DFT results

When Ca$_{2}$In (Cmcm) is calculated with PET-OMat-S (machine-learned potential) (remark: doubtful: the cell's symmetry or starting geometry may have kept it from a lower structure), the mean atomic volume is 33.4 Å³/atom. Experiment gives Ca2In (Pnma) a volume of 32.53 Å³/atom (diffraction).

We ran LDA on PdCu$_{2}$Cd$_{2}$ (R-3m) and found that its mean atomic volume is 14.8 Å³/atom.

When Ca$_{2}$TiRh$_{3}$ (R-3m) (+3.6% biaxial strain in the (11-20) plane) is calculated with r²SCAN, the mean atomic volume is 19.0 Å³/atom.

When TaNi (Pm-3m) is calculated with EAM (force field), the mean atomic volume is 13.9 Å³/atom.

We ran r²SCAN on SnSiGe2 (Pmm2) and found that its mean atomic volume is 24.9 Å³/atom.

When MnFePt$_{3}$Ni$_{3}$ (C2/m) is calculated with HSE06, the mean atomic volume is 13.6 Å³/atom.

When LiIrF$_{6}$ (R-3m) is calculated with SevenNet-0 (machine-learned potential), the mean atomic volume is 13.5 Å³/atom. Experiment gives LiIrF6 (R-3) a volume of 12.60 Å³/atom (diffraction).

We ran PET-OMAD-S (machine-learned potential) on Pb$_{2}$HfS$_{4}$ (Pbam) and found that its mean atomic volume is 23.9 Å³/atom.

When fcc Ar (Fm-3m) (at 4 GPa) is calculated with LDA, the mean atomic volume is 23.6 Å³/atom.

When Hf$_{2}$ZrCo (Cmc2$_{1}$) (-2.4% uniaxial strain along [100]) is calculated with HSE06, the mean atomic volume is 19.3 Å³/atom.

We ran PBEsol on AlGaN2 (P3m1) (-2.4% uniaxial strain along [11-20]) and found that its mean atomic volume is 10.8 Å³/atom.

When Y2W (I4/mmm) (at 4 GPa) is calculated with SevenNet-0 (machine-learned potential), the mean atomic volume is 25.9 Å³/atom.